Sn5Se7 (C2/m) was studied in DFT (r2SCAN), where its volume per atom equals 27.6 A^3/atom.
YVO2(SeO3)2 (Aem2) was studied in r2SCAN+rVV10, where its volume per atom equals 12.6 A^3/atom. In experiments on YVO2(SeO3)2 (Aem2), the volume is 12.89 Å³/atom (298 K, diffraction).